First-principles data

trigonal C1 Ge6 Si1 (P3m1, trigonal) ((0001) in-plane biaxial strain of -0.75%) was studied in PET-OMAD-S (machine-learned potential), where its energy difference ΔE with respect to the unstrained lattice equals 1.153 meV per atom and its direction-averaged in-plane stress σ_ip (positive for tension) equals -1.271 GPa.

Within DFT (r2SCAN), Na2LiTaS4 (P-42m) (+2% uniaxial strain along [100], other dimensions held) is found to have a wavenumber of the lowest-lying optical phonon at the Brillouin zone centre (negative if imaginary) of 46.74 1/cm.

orthorhombic ordered YNi2Sn0.5Si1.5 (Amm2, orthorhombic) was studied in DFT (r2SCAN), where its electronic density of states near the Fermi level (within about 0.2 eV) equals 0.594 states/eV per atom.

monoclinic barium stannate (C2/m, monoclinic) (using the PbSnO3 cell parameters) was studied in r2SCAN+rVV10, where its wavenumber of the lowest-lying optical phonon at the Brillouin zone centre (negative if imaginary) equals 58.10 1/cm.

hcp iridium ((11-20) in-plane biaxial strain of +2.4%) was studied in GFN1-xTB (tight binding) (remark: doubtful), where its V/N equals 15.6 Å3/atom. When unstrained Ir (Fm-3m) is measured, the volume is 14.15 Å³/atom (diffraction).

Within MS-B86bl, BaSrScAsO6 (F-43m) (remark: doubtful) is found to have a hole conductivity effective mass (directional harmonic mean) of 1.245 m₀.

Within DFT-PBEsol, hexagonal As1 Ba1 Pd1 (P-6m2, hexagonal) is found to have a V/N of 25.2 Å3/atom.

orthorhombic P2 Te5 (Fdd2, orthorhombic) was studied in optPBE-vdW (remark: doubtful: it relaxed to a cell whose proportions differ from the given one's by over 8%), where its hole conductivity effective mass (directional harmonic mean) equals 1.035 m₀.

Within DFT (r2SCAN), orthorhombic Ba1 Cd1 La2 O5 (Immm, orthorhombic) is found to have an E_f of -2.87 eV/atom.

tetragonal In2 Ni1 Pd1 (P4/mmm, tetragonal) was studied in hybrid DFT (HSE06), where its calculated electronic band gap equals 0.00 eV.

tetragonal Pt1 W1 Zr6 (I4/mmm, tetragonal) was studied in DFT-PBEsol, where its bulk modulus B equals 123 GPa.

Within HSE06+D3(BJ), monoclinic Cl4 Po1 Te3 (Cm, monoclinic) (remark: doubtful) is found to have an electron band mass of 0.26 m₀.

Within DFT (r2SCAN), tetragonal Cr1 Mg1 Ti2 (P4/mmm, tetragonal) (using the MgTi2Mo cell parameters) is found to have an electronic density of states near the Fermi level (within about 0.2 eV) of 0.974 states/eV per atom and a Fermi-surface average of v_F of 2.030 10⁵ m/s.

monoclinic Au4 V1 (C2/m, monoclinic) was studied in WC, where its net spin moment equals 0.00 μ_B/atom. In the lab, Au4 V1 (I4/m) shows a saturation moment per atom of 0.2 μB (approximate, one of several experimental values).

cubic Li1 Rh1 Sb1 Sc1 (F-43m, cubic) was studied in DFT-PBEsol, where its electron band mass equals 0.51 m₀.

Sc2RuIr (P4/mmm) was studied in DFT (LDA), where its wavenumber of the lowest-lying optical phonon at the Brillouin zone centre (negative if imaginary) equals 132.9 1/cm.

Within DFT-PBEsol, monoclinic F8 Si1 Sr2 (C2/m, monoclinic) (remark: without LO-TO splitting) is found to have a highest Γ-point phonon frequency of 796 1/cm.

Within AM05, tetragonal Sr1 Y1 Zn1 (P4/nmm, tetragonal) is found to have an electronic density of states near the Fermi level (within about 0.2 eV) of 1.237 states/eV per atom.

Within LAK, rhombohedral F6 Ni1 Sn1 (R-3, rhombohedral) (uniaxially strained by -2% along [0001]) is found to have a largest single-site spin moment (m_max) of 1.805 μ_B.

Within evGW0@PBEsol, monoclinic C3 In2 N6 (C2/m, monoclinic) (ε = +3% along [100], all other strain components zero) is found to have a calculated electronic band gap of 2.55 eV.

orthorhombic C1 N1 Ta2 Ti2 (Imm2, orthorhombic) was studied in DFT-PBEsol, where its resistivity ρ at 300 K equals 51.7 μΩ·cm.

tetragonal Co1 In4 (I4/mmm, tetragonal) was studied in DFT (r2SCAN), where its E_f equals 0.08 eV/atom.

tetragonal Al1 Ti2 W1 (P4/mmm, tetragonal) was studied in hybrid DFT (HSE06), where its E_f equals -0.30 eV/atom.

monoclinic potassium hydrosulfide (P2_1/m, monoclinic) was studied in DFT-PBEsol (remark: without LO-TO splitting), where its highest Γ-point phonon frequency equals 2551 1/cm.

Within WC, hexagonal Ag2 Al1 Y1 (P6_3/mmc, hexagonal) is found to have an electronic density of states near the Fermi level (within about 0.2 eV) of 0.567 states/eV per atom.

rhombohedral ordered ZnGa0.5Al1.5O4 (R-3m, rhombohedral) ((0001) in-plane biaxial strain of +2.4%) was studied in r2SCAN+D4, where its V/N equals 9.9 Å3/atom.

monoclinic ordered CsHgBrI0.5Cl1.5 (Pm, monoclinic) was studied in DFT-PBEsol, where its electron band mass equals 0.47 m₀.

monoclinic Bi3 K3 S2 Se3 Te1 (Cm, monoclinic) was studied in optB86b-vdW (remark: doubtful), where its hole conductivity effective mass (directional harmonic mean) equals 1.108 m₀.

tetragonal ordered LaCuGe0.5Si0.5 (P4mm, tetragonal) (using the La2Ru2GeSi cell parameters) was studied in DFT (r2SCAN), where its c-axis resistivity–mean free path product equals 124.3 10⁻¹⁶ Ω m².

Within DFT-PBEsol, orthorhombic Au3 Mg2 Zn3 (Amm2, orthorhombic) (using the Mg2Ir3Zn3 cell parameters) is found to have an electronic density of states near the Fermi level (within about 0.2 eV) of 0.212 states/eV per atom.

zincblende beryllium sulfide (at 3 GPa) was studied in hybrid DFT (HSE06), where its calculated minimum direct energy gap equals 6.951 eV.

Within DFT-PBEsol, trigonal ordered Mg0.5Zn0.5O (P-3m1, trigonal) (uniaxially strained by -0.5% along [0001]) (remark: without LO-TO splitting) is found to have a highest Γ-point phonon frequency of 646 1/cm.